* N2H4-adsorbed hydroxylated α-Al2O3 (0001) surface, 15.3 bridging OH groups/nm², undissociated, 0.73 molecules/nm²: r²SCAN+rVV10 (remark: not checked against measurements) adsorption energy (negative if bound) -0.68 eV
* substitutional chlorine impurity (Cl_O) in amorphous In-Ga-Zn-O of composition In:Ga:Zn = 1:3:6, O site with Ga–O = 1.82 Å and Zn–O = 1.87, 1.94 Å before defect formation: hybrid DFT (HSE06) (remark: a learned potential made the glass; not checked against measurements; one site in one model) reaction energy of filling the O vacancy (negative if favourable) (from ½Cl2, charge 0 when empty and +1 when filled, Fermi level at the conduction band minimum) -0.84 eV, reaction energy of filling the O vacancy (negative if favourable) (from ½Cl2, charge +2 when empty and +1 when filled, Fermi level at the conduction band minimum) -1.99 eV
* antipolar orthorhombic (Pbca) ZrO2 with La on 6.25% of the cation sites, Si on 3.12% of the cation sites and compensating vacancies on 1.56% of the O sites, stress-free, one quasi-random Zr29La2SiO63 cell: r²SCAN+rVV10 volume per cation site 34.34 Å³
* w-GaN:B with B at 4.17% of cation sites, zero external stress, random alloy modelled by one Ga46B2N48 SQS: DFT (PBEsol) (remark: not checked against measurements) electromechanical coupling kt² 1.3 %
* reconstructed clean β-Si3N4(0001) surface after replacement of 2.7 N atoms per nm² with 3 F each, reaction N(surface) + 3/2 F2(g) → 3 F(surface) + 1/2 N2(g), 1.50 nm² slab cell: RPBE//r²SCAN+rVV10 (remark: not checked against measurements; a rebuilt layer, which a real surface needn't reach; its edge-sharing tetrahedra may be unusually reactive; this coverage is unstable against its neighbours, or a lower structure was missed) mean reaction energy (from zero up to this coverage) -13.71 eV
* SmScO3 in Pnma: DD-PBE0 on r²SCAN+rVV10 geometries (remark: 4f levels left out) computed band gap 6.5 eV [lab value: SmScO3 (Pnma): band gap = 5.55 eV (film, ellipsometry)]
* a-SiO2 with an OH site density of 4.1 sites/nm², reaction O-H* + Ru(chd)(CO)3 → O-Ru(CO)3(chd·H)* (Ru(chd)(CO)3 = tricarbonyl(1,3-cyclohexadiene)ruthenium) at a full inhibitor layer of bis(dimethylamino)dimethylsilane (bound by SiMe2(NMe2)2 + H* → SiC4H12N* + C2H7N; 2.1 per nm²), less one molecule per cell,, 1.45 nm² periodic slab, gas held at 10 Pa: transition-state theory on optB88-vdW//r²SCAN+rVV10 (remark: not checked against measurements; an unconfirmed saddle; one patch of a glass that a learned potential made; the reference layer relaxed to a lower form; the slab has a lower form; with estimated vibrations) log10 of the rate constant of the reaction from the adsorbed state in s⁻¹ (250 °C) 0.8
* ZrO2:Ba (Pca2₁, 6.25% cation-site substitution, 3.12% of O sites vacant for charge balance), (001) film, 0% epitaxial strain, one Zr30Ba2O62 SQS supercell: HSE06 on r²SCAN+rVV10 geometries (remark: not checked against measurements) computed band gap (counting any defect levels) 5.2 eV
* Zn–Re pair (neutral atoms, isolated), lowest potential curve found, separated-atom asymptote set to zero: scalar-relativistic PBE0 (remark: not checked against measurements) interaction energy (0.35 Å apart) 7870.2 eV, interaction energy (0.4 Å apart) 5316.8 eV, interaction energy (0.45 Å apart) 3724.1 eV, interaction energy (0.5 Å apart) 2675.9 eV, interaction energy (0.6 Å apart) 1420.9 eV, interaction energy (0.7 Å apart) 771.4 eV
* bimolecular gas-phase exchange AlF3 + Al(CH3)3 → Al(CH3)F2 + Al(CH3)2F: r²SCAN-D4//ωB97X-D3(BJ) (remark: not checked against measurements) reaction enthalpy at 298 K -38.3 kJ/mol
* TiO2 with a rutile-type crystal structure, (110) film clamped to the lattice of RhO2, space group Cmm2, the ideal rutile cell's axes a ≤ b, single domain at 0 K and fixed strain: DFT (PBEsol) (remark: the same calculation in r2SCAN+rVV10 missed its lab check; the cell is polar, so this may be a frozen ferroelectric's response; undoped rutile TiO2 comes out much too soft) lowest principal static permittivity 83.8, middle principal static permittivity 85.1, highest principal static permittivity 172
* ZnO, Zn vacancy (V_Zn), μ_tot(q = +1) = 3 μB, μ_tot(q = 0) = 2 μB: HISS (remark: such values missed their lab check) vertical emission energy if radiative (electron capture at charge +1) 1.51 eV, vertical photoionization energy (hole release from charge +1) 1.95 eV
* ferroelectric orthorhombic HfO2, Lu-for-Hf substitution (Lu_Hf), μ_tot(q = 0) = 1 μB, μ_tot(q = -1) = 0 μB: DFT (r2SCAN) (remark: the same atoms are lower as another defect; such energies were too low in their lab check) vertical emission energy if radiative (electron capture at charge 0) 4.11 eV, vertical photoionization energy (hole release from charge 0) 0.83 eV
* gas-phase dipolar dissociation e⁻ + Ni(CO)(N2) → Ni(CO)⁻ + N2⁺ + e⁻: CCSD(T)//ωB97X-D3(BJ) (remark: not checked against measurements; some of this molecule's thresholds have a large triples correction) thermochemical threshold energy at 0 K 16.02 eV
* bare ruthenium(0001), tetrakis(ethylmethylamido)hafnium adsorbed on a full inhibitor layer of aniline (bound by aniline → C6H6N* + ½ H2; 1.9 per nm²), less one molecule per cell,, in-plane cell area 1.57 nm²: optB88-vdW//r²SCAN+rVV10 (remark: not checked against measurements) molecular adsorption energy (negative if bound) -2.41 eV
* gaseous CH3C(O)CHC(CH3)OSiH2SiH3: ωB97X-D3(BJ) dipole moment 3.68 D
* Pt(111) slab, initially bare, with O surface coverage of 22.5 atoms per square nanometre, reaction H2O(g) → O(surface) + H2(g), 0.80 nm² slab cell: r²SCAN+rVV10 (remark: this method missed its lab check; a rebuilt layer, which a real surface needn't reach; r2SCAN+rVV10's magnetism here may be an artefact) mean reaction energy (from zero up to this coverage) 1.63 eV
* parallel bilayer of HfS2 on ZrS2 midway between AbC AbC and AbC BcA stacking, atomic planes listed from the bottom, A/B/C for anions, layers strained to share one in-plane unit cell: DFT (LDA) (remark: not checked against measurements) energy relative to AbC AbC stacking 32.36 meV per unit cell, interlayer spacing between the facing atomic planes 2.956 Å, electrostatic potential step (vacuum above minus below) 34.0 mV
* MgO, Li-for-Mg substitution (Li_Mg), most stable configuration of each charge state: DD-r²SCAN (remark: not checked against measurements) transition level above valence band (+1/0) 1.00 eV, pressure coefficient of the transition level's height above the valence band (+1/0) -12 meV/GPa, pressure coefficient of the transition level's depth below the conduction band (+1/0) 76 meV/GPa
* B1-phase AlN with Li occupying 4.17% and V occupying 4.17% of cation sites, zero external stress, random alloy modelled by one Al44Li2V2N48 SQS: DFT (r2SCAN) (remark: not checked against measurements) lattice constant a 4.050 Å
* gas-phase oxidative-addition pathway from Ru(C6H6) + H2O to RuH(C6H6)(OH): r²SCAN-D4//ωB97X-D3(BJ) (ωB97X-V for some structures) (remark: the same calculation in ωB97M-V missed its lab check on transition metals' reaction enthalpies) reaction enthalpy at 298 K -184.2 kJ/mol
* tetragonal (P42/nmc) ZrO2 with Y on 6.25% of the cation sites and compensating vacancies on 1.56% of the O sites, clamped to the polar phase's (001) plane at -2% biaxial strain, in its own lowest orientation, one quasi-random Zr30Y2O63 cell: r²SCAN+rVV10 (remark: this method missed its lab check) energy relative to the polar Pca21 film -14.3 meV per formula unit
* the aqueous cleavage of the Si-O bond of Si(OSiH3)(CH3)2-OSiH3 (a cluster model of a low-k organosilicate) by F⁻, 3 further explicit waters, etchant at 1 mol/L, direct path with no adduct: LC-ωPBE-D3(BJ)/SMD//B3LYP-D4 (remark: this method missed its lab check) Gibbs energy of the reactant complex relative to the separated reactants (25 °C) 41.1 kJ/mol, Gibbs energy of the transition state relative to the separated reactants (Si-F forms and Si-O breaks, 25 °C) 127.7 kJ/mol, Gibbs energy of the product complex relative to the separated reactants (25 °C) 63.6 kJ/mol
* the gas-phase ion-pair formation e⁻ + MeNHNH2 → NH2NHCH2⁺ + H⁻ + e⁻, parent molecule: methylhydrazine: PBE0-D3(BJ)//ωB97X-D3(BJ) (remark: not checked against measurements) thermochemical threshold energy at 0 K 9.17 eV
* cyclo[CH2CH2CH2CHCH] adsorbed on Al-terminated γ-TiAl(110): detailed balance with unit sticking on rev-vdW-DF2 (remark: this method missed its lab check on binding energies) log10 of the desorption rate constant in s⁻¹ (200 °C) 11.0, log10 of the desorption rate constant in s⁻¹ (300 °C) 11.8, log10 of the desorption rate constant in s⁻¹ (400 °C) 12.3
* GaN, Na-for-Ga substitution (Na_Ga), charge -1, spin 1/2, about Cs symmetry, nucleus: Ga with 4 N at 1.93 to 1.95 Å, 1.95 Å from the atom with the most spin: hybrid DFT (HSE06) (remark: the isotropic part lacks core polarization) principal ⁶⁹Ga hyperfine value (smallest in size) -86.4 MHz, principal ⁶⁹Ga hyperfine value (middle in size) -91.9 MHz, principal ⁶⁹Ga hyperfine value (largest in size) -95.8 MHz
* (2×1)-reconstructed Ge(100) surface with each dimer atom capped by a single H, etch step (*Ge)2(*GeH)GeF + HF(g) + H2O(g) → (*Ge)(*GeH)GeF2 + *GeH + H2O(g) (HF breaking the Ge-Ge back bond, with H2O as the proton's relay), A_cell = 1.28 nm²: RPBE//r²SCAN+rVV10 (remark: r2SCAN+rVV10 missed its lab check on barriers) activation barrier (from the adsorbed state) 1.66 eV, transition-state energy (relative to the separated reactants) 1.41 eV, reverse barrier (from the adsorbed products) 1.04 eV
* gaseous WH2F4, name: tetrafluorodihydridotungsten: binary-encounter-Bethe (BEB) theory on Hartree-Fock orbitals with an ωB97M-V threshold (remark: not checked against measurements; Hartree-Fock's electronic state may differ from DFT's) peak total electron-impact ionization cross section 8.00 Å², electron energy at the peak of the ionization cross section 114 eV
* perovskite (SrTiO3)_4 containing 1 Ti-site Ga and 1 O-site F, most stable of the arrangements considered, mechanically free, symmetry Pm: r²SCAN+rVV10 (remark: not checked against measurements) largest displacement of O from its ideal site 0.25 Å, largest displacement of F from its ideal site 0.24 Å
* amorphous InGaZnO4, Zn atom (bonded to 4 O; 3.31 Å from the defect) at an O vacancy holding one H (charge -1; as H on metal; the missing O was bonded to 1 In, 1 Ga and 1 Zn; nearest metals Ga at 1.4 Å, In at 1.7 Å, Zn at 2.2 Å, Zn at 3.3 Å and In at 3.5 Å): DFT (r2SCAN) (remark: such values missed their lab check; a learned potential made the glass; metals trap two of the electrons, and in HSE06 such forms are almost never as stable as charge +1) quadrupole coupling C_Q of ⁶⁷Zn 17.1 MHz, field-gradient asymmetry η 0.23
* (OH + H)/Si(100)-(2×1) (one pair per dimer, all OH on one side of the row, then OH → Cl at 3.4 nm⁻²), recoil ejection of SiCl from the surface, single 10.19 eV recoil event, entire SiCl fragment knocked perpendicularly away from the surface, initially held by 3 Si–Si bonds with its Si atom 1.95 Å lower than the highest atom, lateral cell area 1.18 nm², 0 K: r²SCAN molecular dynamics rise of the SiCl (at 9.44 fs) 0.52 Å, rise of the SiCl (at 19.54 fs) 1.02 Å, rise of the SiCl (at 32.53 fs) 1.56 Å, rise of the SiCl (at 47.57 fs) 2.06 Å, rise of the SiCl (at 65.17 fs) 2.56 Å, rise of the SiCl (at 84.97 fs) 3.02 Å
* surface-bound CH on the mixed Al/Ir-terminated (110) plane of IrAl, slab cell with a surface area of 1.02 nm²: rev-vdW-DF2 (remark: not checked against measurements) mean formation energy per adsorbate (1.0 per nm², against CH4(g) and H2(g)) 1.46 eV, mean formation energy per adsorbate (3.9 per nm², against CH4(g) and H2(g)) 1.62 eV, mean formation energy per adsorbate (5.9 per nm², against CH4(g) and H2(g)) 1.69 eV, mean formation energy per adsorbate (11.7 per nm², against CH4(g) and H2(g)) 2.10 eV